Calculated properties

## C15 SrPt₂
DFT-PBEsol results
E_f: -0.82 eV/atom

## rhombohedral SnBiInTe₄ (tin bismuth indium telluride) [#160], nanosheet, 1-layer slab
DFT (LDA) results
remark: doubtful
E_vac − E_VBM: 4.98 eV

## orthorhombic TiPdSi₂ (titanium palladium silicide) [#31], (100) face, 5.9 Å thin film
DFT-PBE results
E_surf: 1.15 J m-2

## anatase-type ZrO2 [I41/amd], (110) surface, 7.1 Å film
PW91 results
E_vac − E_VBM: 5.96 eV

## orthorhombic Al₆AsP₂Sb₃ [#25]
DFT-PBE results
mixing energy relative to Al₂AsSb and Al₂PSb in the Pmm2 structure: 1.493 meV atom⁻¹

## orthorhombic magnesium germanium nitride
HSE06@PBE results
theoretical electronic band gap: 4.07 eV
lab value: MgGeN2 (Pna21): band gap = 4.28 eV (film, optical transmittance)

## rhombohedral aluminum nitride [#166], neutral aluminum vacancy, biaxially strained by +0.8% in the (111) plane, cell of 32 atoms
DFT-PBEsol results
theoretical largest E_g near the Fermi energy: 4.255 eV
theoretical energy of the lowest unoccupied state relative to the highest occupied state: 0.000 eV
lab value: undoped AlN (2H, P63mc): band gap = 6.2 eV (300 K)

## Ca2Cd6SiGe [P4mm], In substituting for Cd (next to 6 Cd, 1 Ge and 1 Si), 8.33% In
DFT-PBEsol results
unit-cell parameter a: 6.163 Å
cell parameter along the c axis: 6.014 Å
mean dopant–neighbour distance over the 8 closest atoms: 2.965 Å
relative change in mean atomic volume: 0.427 %

## (010)-oriented monoclinic SnGe₂N₄ surface [#11], 8.0 Å thin film
SCAN results
E_vac − E_VBM: 6.00 eV

## TiSSe [P3m1], sheet, 4 layers
PBE+D3(BJ) results
remark: doubtful
electron work function: 5.51 eV

## Ba3ZrTi2O9 [Amm2], neutral Ba vacancy (site 1 of 2), 30-atom cell, from the pure elements
PET-OMat-S (machine-learned potential) results
defect formation energy: 8.34 eV

## trigonal WSSe [#156], nanosheet, 4 layers thick
HSE03 results
remark: doubtful
conduction band minimum below the vacuum level: 3.28 eV

## Cs3BrI2 [Cmmm], (100) surface, 9.4 Å film
DFT-PBEsol results
E_vac − E_VBM: 4.77 eV

## monoclinic Pb₂SSe [#8]
WC results
remark: doubtful: it includes the strain energy of another functional's geometry
E_f: -0.48 eV/atom

## (110)-oriented zinc-blende gallium(III) nitride surface [#216], 9.7 Å thin film
DFT-PBE results
E_vac − E_VBM: 5.75 eV
lab value: GaN (P63mc): ionisation energy = 7.5 eV (p-type; sum of electron affinity and band gap)

## rhombohedral SnBiSbTe₄ [#160]
DFT (LDA) results
bulk modulus B_0: 43 GPa

## orthorhombic HfZr₃O₈ (hafnium zirconium oxide) [#25]
HSE06@PBE results
theoretical largest E_g near the Fermi energy: 6.167 eV
theoretical energy of the lowest unoccupied state relative to the highest occupied state: 6.167 eV

## rock-salt magnesia
MACE-MPA-0+D3(BJ) (machine-learned potential) results
V/N: 9.3 A^3/atom
lab value: volume = 9.44 Å³/atom (diffraction)

## monoclinic In₂AlGaO₆ (indium aluminum gallium oxide) [#8]
DFT-PBEsol results
m_e*: 0.25 mₑ

## trigonal In₂CS [#156]
DFT-PBEsol results
remark: doubtful
Hill shear modulus: 31.54 GPa
Hill Young's modulus E_H: 83.00 GPa
elastic constant C11: 137.3 GPa
elastic constant C12: 63.71 GPa
elastic constant C13: 34.00 GPa
elastic constant C33: 140.2 GPa

## tetragonal CaMnSi (calcium manganese silicide) [#129]
DFT-PBE results
DOS within ~0.4 eV of E_F: 0.710 states/eV per atom
spin polarization ratio near the Fermi energy: -20.04 %
largest atomic spin magnetic moment: 2.111 μB
lab value: ordered moment = 3.27 μB (powder, for Mn, neutron diffraction)

## CdI2-type hafnium diselenide, nanosheet, 4 layers thick
HSE06@PBE results
conduction band minimum below the vacuum level: 4.73 eV

## (100)-oriented t-hafnium dioxide surface, 8.9 Å thin film
revPBE results
E_vac − E_VBM: 4.80 eV

## Ni₄GeSi, film, in (010) orientation,, thickness t ≈ 10 Å (ordered-cell indices), Pt substitution at the outermost Ge sites
DFT-PBEsol results
DOS within ~0.2 eV of E_F: 0.736 states/eV per atom

## orthorhombic Li₂Ag₂SO [#71]
DFT (LDA) results
theoretical electronic band gap: 1.06 eV

## rhombohedral Mg₂TaMoO₆ (magnesium tantalum molybdenum oxide) [#146], neutral antisite magnesium on the tantalum sublattice, 40-atom supercell
HSE06@PBE results
remark: not the ground state
theoretical largest E_g near the Fermi energy: 1.138 eV
theoretical energy of the lowest unoccupied state relative to the highest occupied state: 1.138 eV
net magnetic moment of the simulation cell (spin only): 9 μB
largest atomic spin magnetic moment: 2.237 μB

## PbSn4 [I-4m2]
PET-MAD-S 1.6 (machine-learned potential) results
bulk modulus B_0: 37 GPa

## fcc ruthenium metal, neutral interstitial hydrogen, 27-atom supercell, elemental reference states
DFT-PBEsol results
defect formation energy: -0.06 eV

## trigonal W₂Se₃Te [#156], tantalum replacing tungsten (next to 6 Se), 1 in every 8 substituted
rev-vdW-DF2 results
remark: doubtful: it includes the strain energy of another functional's geometry
substitution energy: -1.04 eV

## orthorhombic CdSn₃O₄ (cadmium tin oxide) [#38], nanosheet, 2 layers thick
DFT (LDA) results
theoretical minimum vertical band gap: 0.560 eV

## hexagonal HfSiC₂ [#186], neutral antisite silicon on the carbon sublattice (next to 1 Hf and 3 Si), biaxially strained by +0.8% in the (0001) plane (ordered-cell indices), supercell of 32 atoms, chemical potentials of the pure elements
DFT (LDA) results
remark: doubtful: it includes the strain energy of another functional's geometry
defect formation energy: 0.47 eV

## (0001)-oriented α-titanium sesquioxide surface, 4.7 Å thin film
revPBE results
electron work function: 3.24 eV
lab value: Ti2O3 (R-3c): work function = 3.9 eV (single crystal, (10-12) face, UHV cleaved)